orthorhombic LiCaGe₂ (Pnma), r2SCAN cell and atomic positions, with c > a > b / r2SCAN + SOC / product ρλ of resistivity and mean free path (constant mean free path, along a): 38.9 ×10⁻¹⁶ Ω m² / product ρλ of resistivity and mean free path (constant mean free path, along b): 17.6 ×10⁻¹⁶ Ω m² / product ρλ of resistivity and mean free path (constant mean free path, along c): 51.0 ×10⁻¹⁶ Ω m² / product ρλ of resistivity and mean free path (constant mean free path, from the conductivity's mean over directions): 29.4 ×10⁻¹⁶ Ω m²
anatase (TiO₂), substitutional Fe on the Ti site (FeTi), charge -2, spin 2, about D2d symmetry, nucleus: O with 2 Ti at 1.87 to 1.88 Å and 1 Fe at 2.11 Å, 2.11 Å from the atom with the most spin, mean of 2 alike / r2SCAN on HSE06 geometries (remark: in a test radical the isotropic part was over 25% off the all-electron value) / isotropic ¹⁷O hyperfine coupling a: -12.3 MHz / axial ¹⁷O hyperfine coupling b (A∥ = a + 2b): -2.60 MHz
amorphous Al2O3 on amorphous InGaZn4O7, Al atom (bonded to 4 O at 1.70 to 1.79 Å; 5.5 Å into the amorphous Al2O3 from the interface) in a stack / HSE06 ΔSCF (remark: atoms' shifts narrowly missed their lab check; one small model of the interface; the frozen core made Al's shifts 12% off in test molecules) / core-level Al 2p binding-energy shift (relative to the mean line inside the amorphous Al2O3): -0.40 eV
the gas-phase reaction GaH2(OH) → GaH2 + OH / a collision-limit estimate on CCSD(T)//PBE0-D3(BJ) (remark: not checked against measurements) / log10 of an upper bound on the high-pressure rate constant in s⁻¹ (200 °C): -32.8 / log10 of an upper bound on the high-pressure rate constant in s⁻¹ (300 °C): -24.0 / log10 of an upper bound on the high-pressure rate constant in s⁻¹ (400 °C): -17.9
InGaZnO₄ in the amorphous state, In atom (with a share of the trapped electrons; neighbours O at 2.14, 2.16, 2.28 and 2.58 Å; nearest metal Zn at 2.55 Å; 3.28 Å from the defect) at interstitial H (charge -1; as a hydroxyl; nearest metals Zn at 2.5 Å, Ga at 2.6 Å, Ga at 2.6 Å, Zn at 2.7 Å and In at 3.0 Å) / HSE06 on r2SCAN geometries (remark: such values missed their lab check, which had only other elements; a learned potential made the glass; it may ionize in a larger cell; metals trap two of the electrons, and in HSE06 such forms are almost never as stable as charge +1; includes a lasting rearrangement of the glass) / quadrupole coupling C_Q of ¹¹⁵In: -393 MHz / field-gradient asymmetry η: 0.61
substitutional Cl on the O site in amorphous In-Zn-O (In:Zn = 1:2), charge +1, as a chloride ion, with Cl bonded to Zn at 2.33 Å, In at 2.56 Å, Zn at 2.64 Å / r2SCAN meta-GGA (remark: a learned potential made the glass; a lower form of another sort isn't counted) / highest harmonic wavenumber of the defect's atoms, with the host held: 279 cm-1 / Bader charge of that Cl: -0.64 e
amorphous In-Ga-Zn oxide (In:Ga:Zn = 2:1:1), In atom (bonded to 5 O; to 6 O without the defect; 3.28 Å from the defect) at interstitial H (charge -1; as H on metal; nearest metals Ga at 1.5 Å, In at 2.3 Å, In at 2.9 Å, In at 3.1 Å and In at 3.3 Å) / HSE06 on r2SCAN geometries (remark: such values missed their lab check, which had only other elements; a learned potential made the glass; usually not the lowest form at this charge; includes a lasting rearrangement of the glass) / quadrupole coupling C_Q of ¹¹⁵In: -206 MHz
a-InGaZnO (In:Ga:Zn = 5:1:3), O atom (bonded to 2 In and 2 Zn; 3.13 Å from the defect) at interstitial H (charge -1; as a hydroxyl; nearest metals Zn at 2.4 Å, In at 2.6 Å, In at 2.7 Å, In at 2.7 Å and In at 2.8 Å) / r2SCAN meta-GGA (remark: such values missed their lab check; a learned potential made the glass; it may ionize in a larger cell; metals trap two of the electrons, and in HSE06 such forms are almost never as stable as charge +1) / quadrupole coupling C_Q of ¹⁷O: -2.59 MHz / field-gradient asymmetry η: 0.27
pseudomorphic Pd/Ta(100) / RPBE (remark: the same calculation in r2SCAN+rVV10 missed its lab check on wetting) / binding energy per atom of the first monolayer against free atoms (positive if bound): 4.56 eV / energy per atom to bury the first monolayer under the substrate's top layer: 1.79 eV
gaseous CuO, name: copper monoxide / ωB97M-V//ωB97X-D3(BJ) (remark: lacks the spin-orbit correction) / change in the anion's energy on relaxing from the neutral's geometry: -0.11 eV
diamond cubic Si, vacancy (VSi), lowest-energy structure taken separately for each charge / HSE06 hybrid DFT (remark: a charge isn't stable at this strain) / change in formation energy at +2% biaxial strain in the (001) plane in the most favourable orientation (charge +2, Fermi level at the valence band top): 307 meV / change in formation energy at -1% strain under uniaxial stress along [110] in the most favourable orientation (charge +2, Fermi level at the valence band top): 118 meV
unsupported 4-cation-layer HfO₂ (011) slab cleaved from the monoclinic P21/c phase, bare surfaces / HSE06 on r2SCAN+rVV10 geometries (remark: this method missed its lab check; the k-mesh can miss a band edge) / ionisation energy (from the bulk band edge, mean of both faces): 7.06 eV
gas-phase dissociation S(OH)(OEt) → S(OEt) + OH / PBE0-D3(BJ)//ωB97X-D3(BJ) (remark: not checked against measurements) / bond dissociation energy at 0 K: 3.04 eV
cubic C (Fd3̄m), N at a substitutional site (NC), lowest-energy structure taken separately for each charge / HSE06 hybrid DFT / transition level above valence band (0/-1): 4.61 eV / pressure coefficient of the transition level's height above the valence band (0/-1): 5 meV/GPa / pressure coefficient of the transition level's depth below the conduction band (0/-1): 0 meV/GPa
B20 RuSi, substitutional Se on the Si site (SeSi), Δμ_i = 0 for all elements, relative to the elemental phases / r2SCAN with HSE06 band edges (remark: an unsure finite-size correction; not checked against measurements) / formation energy with Fermi level in mid gap: 2.59 eV / most stable charge with Fermi level in mid gap: 2 e
YSi2 (P6/mmm) / r2SCAN meta-GGA (remark: the lattice has imaginary phonons at 295 K in one or more functionals) / lattice constant a: 4.068 Å / lattice constant c: 3.998 Å; vs lab value: a = 3.85, c = 4.14 Å (diffraction)
ScIr3B4 (P63/m), r2SCAN structure / r2SCAN + SOC / mean Fermi velocity: 3.33 ×10⁵ m/s
clean monoclinic ZrO₂(1̄11) surface, N atom (in C2H6N; bonded to 2 C, and to Zr of the surface) of reacted Zr(NMe2)4 (split into C6H18N3Zr (on O and Zr) and C2H6N (on Zr)), adsorbate coverage of 0.75 per nm² / PBEsol ΔSCF on r2SCAN+rVV10 geometries (remark: its lab check passed, but had no case like this; other products may be lower) / core-level N 1s binding energy (from the vacuum level of the adsorbate-free surface, calibrated to one measured line): 402.39 eV
2×1-reconstructed Si(001) with a single atomic layer of Ge at the surface, otherwise H-saturated, reaction SiHCl* → Si* + HCl(g) (elimination from an adsorbed fragment; the group's Cl leaves with one of its own H atoms) bridging the two atoms of one dimer (Ge and Ge), A = 2.36 nm² per surface cell / rev-vdW-DF2//r2SCAN+rVV10 (remark: not checked against measurements) / reaction energy (to the separated products): 2.07 eV / reaction energy (to the adsorbed products, before desorption): 1.97 eV / desorption energy of the gaseous product: 0.10 eV
Ru (0001), bare, reaction Ta(NMe2)5 → C10H29N5Ta* + H* (by C-H scission; Ta(NMe2)5 = pentakis(dimethylamido)tantalum) at a full inhibitor layer of aniline (bound by aniline → C6H6N* + ½ H2; 1.9 per nm²), lateral cell area 1.57 nm², under 10 Pa of gas / transition-state theory on rev-vdW-DF2//r2SCAN+rVV10 (remark: not checked against measurements; a product has no bond to the surface, and might desorb; with estimated vibrations) / log10 of the reverse rate constant in s⁻¹ (250 °C): 11.4
β-Si₃N₄(0001) with surface group densities of 6.0 nm⁻² for NH₂ and 6.0 nm⁻² for NH, etch step (*N)2GeF2 + H2O(g) → (*N)GeF2(OH) + *NH (H2O breaking the Ge-N back bond; once the site has reacted with 1 HF; Ge in place of the reacting Si atom; the site also has a dative bond to *NH2), simulation cell of 1.50 nm² / rev-vdW-DF2//r2SCAN+rVV10 (remark: not checked against measurements; other bonds change too) / reaction energy (from the separated reactants to the product, at the best site found): -0.54 eV
amorphous Al₂O₃ with 7.2×10¹⁴ OH/cm², reaction O-H* + MoO2Cl2 → O-MoO2Cl* + HCl at a full inhibitor layer of 1-octanethiol (bound by OctSH + OH* → C8H17S* + H2O; 4.5 per nm²), less one molecule per cell,, lateral cell area 1.11 nm², under 10 Pa of gas / transition-state theory on optB88-vdW//r2SCAN+rVV10 (remark: not checked against measurements; one patch of a glass that a learned potential made; the slab has a lower form; with estimated vibrations) / log10 of the net rate per site in s⁻¹, ignoring competing reactions (250 °C): -0.7 / log10 of the net rate per site in s⁻¹, ignoring competing reactions (400 °C): -0.6 / log10 of the net rate per site in s⁻¹, ignoring competing reactions (550 °C): -0.5
bare (110)-oriented molybdenum surface, Si atom (bonded to H and 3 Cl) of intact adsorbed SiHCl3, adsorbate coverage of 0.89 per nm² / PBEsol ΔSCF on r2SCAN+rVV10 geometries (remark: its lab check passed, but had no case like this; at best metastable, as a reacted form is lower) / core-level Si 2p3/2 binding energy (from the Fermi level, calibrated to one measured line): 102.78 eV
single Ta atom on freestanding GaSe monolayer with one Se vacancy in the top Se layer, at the transition state for crossing the sheet / r2SCAN+rVV10 / deformation energy of the sheet: 4.51 eV